Calculated properties

At the r2SCAN+U level, Ra₃Fe₄CrO₁₂ in C2 shows a density of 5.54 g/cm³ and an energy above competing phases of 14 meV/atom.
At the r²SCAN level, Li₃(CN₂)(N₃) in Cmcm shows a formation energy of -0.46 eV/atom.
At the r2SCAN+rVV10 level, Ra₂ZnSb₂ in Ibam shows a formation energy of -0.97 eV/atom.
At the HSEsol level, LuScCl₃ in C2/m shows a volume of 24.5 Å³/atom.
According to r²SCAN, Li₂HfWO₆ in R3 has a computed band gap of 3.62 eV.
According to r2SCAN+rVV10, Nb₃Al₂C in P4₁32 has a magnetic moment of 0.00 μB/atom.
According to r2SCAN+rVV10, HfGeTe₄ in Cmc2₁ has a volume of 29.7 Å³/atom. As measured, it has a volume of 29.03 Å³/atom (290 K, diffraction).
According to GGA-PBE, Cs₄MgSb₂ in R3̄m has a magnetic moment of 0.00 μB/atom.